| Crystal | Symmetry | System | measured | Method | Remark | Result |
|---|---|---|---|---|---|---|
| P₂S₂F₃ | Cm | - | - | r2SCAN+D4 | - | D_calc 2.25 g/cm³; energy relative to competing phases 83 meV atom⁻¹ |
| Cs₃Cd₂F₇ | I4/mmm | gap: HSE06, wavelength: 589, thickness: 500 | - | r2SCAN+rVV10 with independent particles and HSE06's gap, at long wavelengths | - | long-wavelength refractive index (IPA) 1.56; IPA birefringence Δn(0) in the static limit 0.003 |
| TbGa₂ | P6/mmm | - | - | r2SCAN | 4f moments left out | magnetic moment per atom 0.00 μB/atom |
| CsAgPdF6 | F-43m | - | - | the learned potential PET-MAD, at its own relaxed structure and not DFT's | - | MLFF-relaxed volume 17.74 A^3/atom; ML-potential formation energy at its own relaxed geometry -1.874 eV per atom; energy above hull after MLIP-only relaxation 21 meV atom⁻¹ |
| antifluorite dicalcium stannide | - | - | Ca2Sn (Pnma): band gap 0.9 eV (298 K) | HISS | - | calculated electronic band gap at the HISS level 1.19 eV; calculated smallest vertical gap relative to the band gap Eg, both from HISS 0.22 eV |
| lutetium oxyfluoride (LuOF) | Pnma | - | - | HSE06 | - | calculated electronic band gap 7.38 eV |
| Cr₂Te₄O₁₁ | P2₁/c | - | - | r2SCAN+U | - | formation energy -1.52 eV per atom |
| Si₂O₃Br₂ | I2₁3 | - | - | DD-r2SCANH with spin-orbit coupling | - | calculated electronic band gap 8.12 eV |
| Mg₂BeAs₂ | I4̄2d | - | - | r2SCAN+rVV10 | - | formation energy -0.53 eV per atom |
| LaZnNTe | P4/nmm | - | - | r2SCAN | - | volume per atom 24.3 A^3/atom |
| RhPtZn₂ | Fm3̄m | - | - | r2SCAN | - | volume per atom 13.6 A^3/atom |
| KFe₃SiO₇ | P3 | - | - | r2SCAN | - | magnetic moment per atom 0.42 μB/atom |
| GdRhBi | P6̄2m | - | - | r2SCAN | - | D_calc 11.49 g/cm³; energy relative to competing phases -23 meV atom⁻¹; E_coh 4.71 eV per atom; density of states at the Fermi level 0.49 per eV per atom |
| EuGaF₅ | P2₁ | - | - | the Hubbard-I limit (on PBEsol, with multiplets scaled to measurement) | - | f-ion valence in the Hubbard-I approximation 2 |
| Rb₂MgZnH₆ | Fm3̄m | - | - | the learned potential PET-MAD, at its own relaxed structure and not DFT's | - | mean atomic volume of the MLFF-optimized structure 12.88 A^3/atom; formation energy ΔEf with structures relaxed and evaluated by a machine-learned interatomic potential -0.219 eV per atom; MLIP energy above competing phases (MLIP-relaxed structures) 101 meV atom⁻¹ |
| Sr₄CrOsTc₂O₁₂ | P4/m | transition: Curie | - | PBE linear response, mean field | - | MFA Curie temperature from linear-response Jij 941 K |
| Li2ZnSiO4 | Pc | - | - | PBE | - | volume per atom 10.6 A^3/atom |
| CuNbI6 | Amm2 | - | - | r2SCAN+rVV10 | - | D_calc 5.28 g/cm³; energy relative to competing phases 33 meV atom⁻¹; E_coh 2.87 eV per atom |
| K2ZnCl2F2 | I4/mmm | - | - | r2SCAN | - | ion-clamped dielectric constant (r²SCAN) 2.52 |
| CuVCl₃ | P6̄c2 | - | - | r2SCAN+rVV10 | - | volume per atom 20.3 A^3/atom |
| MnCo₂ | I4/mmm | double counting: fixed, kelvin: 600 | - | PBEsol+DMFT at 600 K with a fixed double counting, paramagnetic | - | charge gap of the paramagnetic DMFT solution 0.0 eV; maximum persistent local magnetic moment along one axis in the paramagnetic state (DMFT) 3.4 μ_B; largest DMFT instantaneous on-site magnetic moment (z component) 3.59 μ_B |
| AgZr₃Se₆ | P3̄1m | - | - | r2SCAN+rVV10 | - | D_calc 5.86 g/cm³; energy relative to competing phases 42 meV atom⁻¹; E_coh 5.10 eV per atom; density of states at the Fermi level 0.34 per eV per atom |
| Ag₂BiNbO₆ | R3 | - | - | HSE06 | - | calculated minimum vertical gap between the valence and conduction bands 1.13 eV |
| AsTeCl | P-3m1 | - | - | HSE06 | - | calculated electronic band gap 1.92 eV |